First-principles data

When CaCdPI in Pmm2 (at 1 GPa) is calculated with DFT-PBE (remark: doubtful), the hole mass (harmonic mean over directions) is 1.983 m_e.
We ran revTPSS on Cu2InScO4 in P2/m and found that its electron effective mass is 0.65 electron masses.
When MgSnPbBr6 in P312 (at a pressure of 2 GPa) is calculated with HSE06@PBE, the theoretical band gap is 2.46 eV.
We ran CHGNet 0.3.0 (machine-learned potential) on Cu in Fm-3m and found that its volume is 11.8 Å³ per atom. Experiment gives Cu (Fm-3m) a volume of 11.83 Å³/atom (diffraction).
We ran rev-vdW-DF2 on PbGeH8 in Amm2 (constrained to the PbSnH8 lattice) and found that its mean distance to the nearest neighbour is 1.209 Å and its mean distance from the Ge site to its first shell of neighbours is 3.013 Å.
We ran DFT-r2SCAN on SbGa5As6 in P31m and found that its density of states within about 0.4 eV of the Fermi level is 0.159 states/eV per atom.
When LuNi2Si2 in I4/mmm (constrained to the LuPt2Si2 lattice) is calculated with DFT-r2SCAN, the mean distance to the nearest neighbour is 2.537 Å and the mean distance from the Ni site to its 4 nearest neighbours is 2.372 Å.
We ran DFT-PBE on ZrHf2NbN4 in Cmmm and found that its formation energy is -1.65 eV per atom.
When ordered Ge0.5Si0.5O2 in I-4 ((110)-plane biaxial strain: +1.2%) is calculated with DFT-PBEsol, the volume is 15.7 Å³ per atom.
We ran DFT-PBEsol on HfZrTi2Ge4Si4 in C222 (-1.5% uniaxial strain along [010]) and found that its volume is 15.6 Å³ per atom.
We ran DFT-PBE on cubic SrHfO3 in Pm-3m and found that its Poisson's ratio (Hill average) is 0.248, its longitudinal speed of sound in a polycrystal is 6.360 km/s, its transverse speed of sound in a polycrystal is 3.680 km/s and its elastic Debye temperature is 500.4 K. Experiment gives SrHfO3 (orthorhombic perovskite, Pnma) a longitudinal speed of sound of 6118 m/s (ceramic, 298 K, 91% dense, ultrasonic pulse-echo), a transverse speed of sound of 3531 m/s (ceramic, 298 K, 91% dense, ultrasonic pulse-echo) and a Debye temperature of 490 K (ceramic, from elastic constants, 91% dense, ultrasonic pulse-echo).
When AgSn4 in P-6m2 is calculated with DFT (LDA) (remark: without LO-TO splitting), the highest zone-center phonon is 130 cm⁻¹.
We ran DFT-PBEsol on Na2PdC2 in P-3m1 and found that its lowest optical phonon at the zone centre (negative if imaginary) is 87.27 cm⁻¹.
When ordered In0.5Ga1.5O3 in Cm ((100)-plane biaxial strain: -1.6%) is calculated with HSE06@PBE, the theoretical band gap is 3.23 eV. As measured, In0.5Ga1.5O3 (alloy) has a band gap of 4.55 eV (PLD film).
We ran rev-vdW-DF2 on SnPtSe4 in P21/m and found that its lattice constant a is 8.429 Å, its lattice constant b is 3.829 Å, its lattice constant c is 8.933 Å, its density is 7.328 g/cm³, its mean distance to the nearest neighbour is 2.595 Å and its β of the conventional cell is 98.19 °.
We ran TPSS on Ga2CO in P3m1 and found that its theoretical band gap is 0.00 eV.
We ran DFT-PBEsol on NbP in I41md (+2% axial strain along [001] at fixed cross-section) and found that its mean distance to the nearest neighbour is 2.536 Å, its shortest distance from Nb to its first shell of neighbours is 2.536 Å and its longest distance from Nb to its first shell of neighbours is 2.537 Å.
When La2Au3Sb in Pmm2 (-0.5% biaxial strain in the (001) plane) is calculated with DFT-PBE, the lattice constant a is 3.969 Å, the lattice constant b is 4.611 Å, the lattice constant c is 8.479 Å, the density is 10.60 g/cm³, the mean distance to the nearest neighbour is 2.928 Å and the shortest distance from Sb to its first shell of neighbours is 2.740 Å.
We ran DFT-PBEsol on Zn3CdTe4 in P63mc and found that its theoretical smallest direct gap is 1.055 eV.
When HfTaNbC3 in P3m1 is calculated with TPSS, the theoretical band gap is 0.00 eV.
When SnReS4 in Imma is calculated with DFT-PBE, the volume is 23.1 Å³ per atom.
We ran DFT-PBE on CeAu4Si2 in Cmmm and found that its magnetic moment is 0.10 μB per atom.
We ran DFT-PBEsol on TlRbAu2O4 in Amm2 and found that its volume is 20.4 Å³ per atom.
When Li3SrAlTe4 in P-43m ((001)-plane biaxial strain: -2%) is calculated with DFT (LDA), the volume is 29.4 Å³ per atom.